DFT results

With DFT (PBE), we obtain for rutile GeO2 [P42/mnm] a lattice constant a of 4.488 Å and a lattice constant c of 2.911 Å. When it is measured, a = 4.396 Å (298 K, X-ray powder diffraction).
With DFT (PBEsol), we obtain for orthorhombic tantalum pentoxide [Pbam] a lattice constant a of 5.690 Å, a lattice constant b of 11.99 Å and a lattice constant c of 3.566 Å.
With DFT (PBEsol), we obtain for hexagonal LaY [P-6m2] a lattice constant a of 3.616 Å, a lattice constant c of 5.812 Å, a density of 5.749 g/cm³, a mean distance to the nearest neighbour of 3.578 Å and a shortest distance between two atoms of 3.578 Å.
With DFT (PBE), we obtain for a mercury atom occupying an aluminum lattice site (next to 8 Al and 4 Ta) in tetragonal TaNbAl6 [P4/mmm] (substituted fraction x = 1/24) a lattice constant a of 3.876 Å, a lattice constant c of 8.637 Å, a mean distance from the doped site to its 12 nearest neighbours of 2.885 Å and a change in volume per atom of 1.575 %.
Calculations on orthorhombic hafnium oxide [P21212] with DFT (PBEsol) yield a lattice constant a of 5.096 Å, a lattice constant b of 5.127 Å and a lattice constant c of 4.875 Å.
With DFT (r2SCAN), we obtain for tetragonal hafnium titanate [I-4m2] a lattice constant a of 3.887 Å and a lattice constant c of 10.05 Å.
Calculations on orthorhombic bismuth trifluoride with DFT (PBE) yield a lattice constant a of 6.553 Å, a lattice constant b of 7.116 Å, a lattice constant c of 5.105 Å, a density of 7.420 g/cm³, a mean distance to the nearest neighbour of 2.328 Å and a shortest distance between two atoms of 2.264 Å. Experiment gives BiF3 (Pnma) a = 6.56, b = 7.017, c = 4.845 Å (powder XRD, on the paper's own axes). Experiment gives BiF3 (phase not stated) a density of 8.3 g/cm³.
With DFT (PBEsol), we obtain for an indium atom occupying a cadmium lattice site in CsCl-type SrCd (dopant: In, 12.5%) a lattice constant a of 3.980 Å, a mean distance from the doped site to its 8 nearest neighbours of 3.445 Å and a change in volume per atom of 0.101 %.
Calculations on orthorhombic CoNiB2 [Amm2] with DFT (PBEsol) yield a lattice constant a of 2.977 Å, a lattice constant b of 2.869 Å, a lattice constant c of 7.217 Å, a density of 7.501 g/cm³, a mean distance to the nearest neighbour of 1.933 Å and a shortest distance between two atoms of 1.807 Å.
With DFT (PBE), we obtain for orthorhombic Li2GaAlO4 [C2221] a lattice constant a of 7.459 Å, a lattice constant b of 7.529 Å and a lattice constant c of 6.362 Å.
Calculations on a boron atom occupying a carbon lattice site in orthorhombic lanthanum nickel carbide [Amm2] (substituted fraction x = 1/16) with DFT (PBE) yield a lattice constant a of 3.980 Å, a lattice constant b of 4.602 Å, a lattice constant c of 6.147 Å, a mean distance from the doped site to its nearest neighbour of 1.459 Å and a change in volume per atom of 0.440 %.
Calculations on Ga3Sn [Cm] with DFT (PBE) yield a lattice constant a of 7.746 Å, a lattice constant b of 5.226 Å, a lattice constant c of 4.575 Å, a density of 5.881 g/cm³, a mean distance to the nearest neighbour of 2.602 Å and a β of the conventional cell of 91.07 °.
Calculations on a sulfur atom occupying a chlorine lattice site (site 3 of 3) in trigonal Cu4Cl3Br [P3m1] (substituted fraction x = 1/12) with DFT (PBEsol) yield a lattice constant a of 3.761 Å, a lattice constant c of 12.55 Å, a mean distance from the doped site to its 4 nearest neighbours of 2.155 Å and a change in volume per atom of -0.139 %.
With DFT (PBE), we obtain for a sulfur atom occupying a phosphorus lattice site in trigonal molybdenum phosphide [P3m1] (-0.8% biaxial strain in the (0001) plane, 1/18 doping) a lattice constant a of 3.215 Å, a lattice constant c of 3.208 Å, a mean distance from the doped site to its 6 nearest neighbours of 2.451 Å and a change in volume per atom of -0.093 %.
With DFT (PBE), we obtain for orthorhombic MgZn3O4 [Amm2] a lattice constant a of 3.295 Å, a lattice constant b of 7.928 Å, a lattice constant c of 7.903 Å, a density of 4.576 g/cm³, a mean distance to the nearest neighbour of 1.971 Å and a shortest distance between two atoms of 1.962 Å.
Calculations on a strontium atom occupying a calcium lattice site (4-fold site) in orthorhombic dicalcium stannide (substituted fraction x = 1/16) with DFT (PBE) yield a lattice constant a of 7.698 Å, a lattice constant b of 5.194 Å, a lattice constant c of 9.667 Å, a mean distance from the doped site to its 4 nearest neighbours of 3.281 Å and a change in volume per atom of 0.491 %.
Calculations on rhombohedral CoNiSi4 [R-3m] with DFT (PBE) yield a lattice constant a of 3.803 Å, a lattice constant c of 18.67 Å, a density of 4.899 g/cm³, a mean distance to the nearest neighbour of 2.311 Å and a shortest distance between two atoms of 2.296 Å.
With r2SCAN+D3(BJ), we obtain for I substituting for Se (site 1 of 3) in Mo2SSe3 [P3m1] (1 in 12) a lattice constant a of 3.277 Å, a lattice constant c of 12.96 Å, a mean distance from the doped site to its 3 nearest neighbours of 2.771 Å and a change in volume per atom of 1.652 %.
Calculations on rhombohedral NaSmS2 [R-3m] with DFT (LDA) yield a lattice constant a of 3.996 Å, a lattice constant c of 19.13 Å, a density of 4.473 g/cm³, a mean distance to the nearest neighbour of 2.774 Å and a shortest distance between two atoms of 2.743 Å. In the lab, it shows a = 4.056, c = 19.87 Å (α-NaFeO2 type, X-ray diffraction).
With DFT (LDA), we obtain for tetragonal NaTaO3 [P4/mbm] a lattice constant a of 5.427 Å, a lattice constant c of 3.936 Å, a density of 7.219 g/cm³, a mean distance to the nearest neighbour of 2.067 Å and a mean distance from Na to its 8 nearest neighbours of 2.586 Å. Experiment gives NaTaO3 (P4/mbm) a = 5.508, c = 3.882 Å (tetragonal perovskite, powder, sol-gel, 50 nm crystallites, X-ray diffraction). Experiment gives NaTaO3 (Pnma) a density of 7.127 g/cm³ (single crystal).
Calculations on YScAl2O6 [R3] with DFT (LDA) yield a lattice constant a of 5.142 Å and a lattice constant c of 13.41 Å.
With DFT (PBEsol), we obtain for Hf substituting for Sc in thortveitite (Sc2Si2O7) [C2/m] (1 in 6) a lattice constant a of 6.511 Å, a lattice constant b of 8.522 Å, a lattice constant c of 4.718 Å, a mean distance from the doped site to its 6 nearest neighbours of 2.088 Å and a change in volume per atom of 1.066 %.
Calculations on a chlorine atom occupying an oxygen lattice site (site 3 of 4) in rhombohedral MgZn2O3 [R3] (dopant: Cl, 8.33%) with DFT (r2SCAN) yield a lattice constant a of 5.745 Å, a lattice constant c of 15.83 Å, a mean distance from the doped site to its 4 nearest neighbours of 2.482 Å and a change in volume per atom of 6.130 %.
With DFT (PBE), we obtain for C substituting for B in Co2B [I4/mcm] (12.5% C) a lattice constant a of 4.931 Å, a lattice constant c of 4.277 Å, a mean distance from the doped site to its 10 nearest neighbours of 2.124 Å and a change in volume per atom of -0.190 %.
With DFT (PBE), we obtain for a bismuth atom occupying a silicon lattice site in hexagonal NbSiC2 [P63mc] (substituted fraction x = 1/8) a lattice constant a of 3.245 Å, a lattice constant c of 11.33 Å, a mean distance from the doped site to its 4 nearest neighbours of 2.322 Å and a change in volume per atom of 4.112 %.
Calculations on rhombohedral SbScSeTe2 [R3m] with PBE+D3(BJ) yield a lattice constant a of 4.056 Å, a lattice constant c of 29.20 Å, a density of 5.996 g/cm³, a mean distance to the nearest neighbour of 2.861 Å and a mean spacing of the layers of 9.735 Å.
Calculations on a zinc atom occupying a beryllium lattice site (13-fold site) in rhombohedral CdBe4Au3 [R3] (dopant: Zn, 12.5%) with DFT (r2SCAN) yield a lattice constant a of 6.644 Å, a lattice constant c of 8.649 Å, a mean distance from the doped site to its 13 nearest neighbours of 2.836 Å and a change in volume per atom of 3.522 %.
Calculations on Mn substituting for Mo in Mo [Im-3m] (1 in 32) with DFT (PBE) yield a lattice constant a of 3.157 Å, a mean distance from the doped site to its 8 nearest neighbours of 2.736 Å and a change in volume per atom of -0.590 %.
With DFT (PBEsol), we obtain for layered Li2MnO3 [C2/m] a lattice constant a of 4.894 Å, a lattice constant b of 8.462 Å and a lattice constant c of 4.988 Å. In experiments on Li2MnO3 (C2/m), a = 4.937, b = 8.532, c = 5.03 Å (diffraction, on the paper's own axes).
Calculations on 4H-zinc sulfide [P63mc] with DFT (r2SCAN) yield a lattice constant a of 3.809 Å and a lattice constant c of 12.47 Å. Measurements on it find a = 3.82, c = 12.48 Å (4H).
With DFT (PBE), we obtain for GeS [R3m] a lattice constant a of 3.813 Å, a density of 4.187 g/cm³, a mean distance to the nearest neighbour of 2.559 Å and a mean distance from S to its 3 nearest neighbours of 2.559 Å. Experiment gives GeS (amorphous) a density of 3.31 g/cm³ (freshly precipitated powder).
With DFT (PBEsol), we obtain for tetragonal PtAu [P4/mmm] a lattice constant a of 2.811 Å and a lattice constant c of 12.14 Å.